First-principles data

## WTe2, sheet, -1% biaxial strain in its plane
Stillinger-Weber (force field) results
remark: without LO-TO splitting
top optical phonon: 264 cm⁻¹

## hexagonal MoSeS (P$\bar{6}$m2, #187)
GFN1-xTB (tight binding) results
remark: doubtful: it relaxed to a cell whose proportions differ from the given one's by over 8%; without LO-TO splitting
top optical phonon: 396 cm⁻¹
measured: MoSeS (Janus 2H-type monolayer, P3m1): highest zone-centre phonon = 441 cm⁻¹ (monolayer, 298 K, Raman)

## B2 NiAl (Pm$\bar{3}$m, #221), -1.6% biaxial strain in the (111) plane
DFT (PBEsol) results
remark: without LO-TO splitting
top optical phonon: 329 cm⁻¹

## tetragonal Ge$_4$C (I$\bar{4}$m2, #119)
PET-OMat-S (machine-learned potential) results
remark: without LO-TO splitting
top optical phonon: 538 cm⁻¹